DFT results

Calculations on B2 AuCd with LDA yield a volume of 17.8 Å³/atom. When it is measured, the volume is 18.30 Å³/atom (diffraction).